First-principles data

| crystal | symmetry | case | functional | remark | result | expt. |
|---|---|---|---|---|---|---|
| lithium bismuthate | #148 | - | PBE | - | crystallographic density Dx 6.718 g/cm3; mean NN distance 2.116 Å; lattice parameter along the a axis 5.531 Å; unit cell dimension c 14.77 Å; mean distance d_avg of the 3 nearest atoms from the Bi site 2.120 Å | - |
| ABW-type AlCsSiO4 | - | +3.6% [010]/[001] shear strain | PBE | - | calculated min. direct gap 4.755 eV | - |
| PtAsF | - | isolated sheet, uniaxially strained in-plane by +3%, normal to a shortest lattice vector, remaining dimensions unchanged | LDA | doubtful | VBM depth below vacuum 6.29 eV | - |
| Pd3Mg3As4 | #215 | - | PET-OMat-S (machine-learned potential) | - | V/N 21.5 A^3/atom | - |
| In3GaO6 | R3 | +1.12% shear strain between [0001] and [11-20] | PBE0@PBE | - | calculated band gap 3.32 eV | - |
| BaSrHf2O6 | P4/mmm | +1.5% biaxial strain in the (001) plane | PBEsol | - | strain component in the direction normal to (001) -0.634 % | - |
| SnSi2C3 | P3m1 | - | PBE | - | calculated band gap 0.83 eV | - |
| Ba2CoMoO6 | Fm-3m | +2% biaxial strain in the (001) plane, other dimensions held | PBEsol | - | calculated band gap 0.00 eV | - |
| 1T-hafnium disulfide | #164 | - | LDA | - | calculated min. direct gap 1.659 eV | - |
| HfBaN2 | #160 | - | PBE | - | calculated band gap 1.75 eV | HfBaN2 (P4/nmm): band gap 2.17 eV (polycrystal, optical absorption edge) |
| SnGe | #194 | - | WC | - | mean density of states in a window of roughly ±0.2 eV centred on EF 0.543 states/eV per atom; average Fermi velocity 9.628 10⁵ m/s | - |
| wurtzite aluminum antimonide | #186 | +2% biaxial strain in (10-10), no Poisson relaxation | PBE | doubtful | εs 13.8 | unstrained AlSb (F-43m): static permittivity 12.04 |
| wurtzite cadmium telluride | - | - | PBE | - | polycrystalline shear modulus in the Voigt-Reuss-Hill approximation 12.93 GPa; Young's modulus E in the Hill approximation 34.53 GPa; elastic stiffness c11 53.15 GPa; elastic stiffness c12 28.25 GPa; elastic stiffness c13 22.46 GPa | CdTe (F-43m): shear modulus 14.2 GPa; CdTe (zincblende, F-43m): Young's modulus 37 GPa |
| TiZrHfN3 | #44 | ε_[100] = +0.8%, uniaxial | PET-OMAD-S (machine-learned potential) | - | V/N 10.9 A^3/atom | - |
| WNb | #221 | - | WC | - | mean density of states in a window of roughly ±0.2 eV centred on EF 0.584 states/eV per atom; average Fermi velocity 8.259 10⁵ m/s; polycrystalline shear modulus in the Voigt-Reuss-Hill approximation 86.72 GPa; Young's modulus E in the Hill approximation 233.5 GPa; structural energy difference relative to the Cmmm form 3.44 meV/atom | - |
| SnSiO4 | #65 | - | PBEsol+U | - | electron effective mass 0.25 m₀ | - |
| Si4GeC3 | #215 | uniaxial [111] strain of +2%, laterally clamped | MACE-MPA-0 (machine-learned potential) | - | strain energy 4.716 meV/atom; axial stress under uniaxial loading (tensile positive) 5.805 GPa | - |
| Ni2Mn3Si | #227 | - | PBE | - | net magnetic moment μ 1.85 μ_B/atom | - |
| InCuNaS3 | #44 | - | PET-MAD-S 1.6 (machine-learned potential) | - | heat of formation -0.55 eV per atom | - |
| 3R-AgInO2 | - | at the lattice parameters of LuAgO2 | r²SCAN | doubtful | orientationally averaged effective hole mass (harmonic average) 1.901 m₀ | - |
| Ti4ZrN5 | #87 | ε_[100] = +2.4%, uniaxial | GFN1-xTB (tight binding) | - | strain energy 5.058 meV/atom; axial stress under uniaxial loading (tensile positive) 6.658 GPa | - |
| CdCaS2O8 | #38 | - | PBEsol | doubtful | orientationally averaged effective hole mass (harmonic average) 3.402 m₀ | - |
| HfVTi2O8 | Cmmm | - | vdW-DF-C09 | doubtful | mean density of states in a window of roughly ±0.4 eV centred on EF 0.273 states/eV per atom; spin polarization ratio near the Fermi energy 90.87 % | - |
| MoWTe4 | #187 | - | rev-vdW-DF2 | - | V/N 25.4 A^3/atom | - |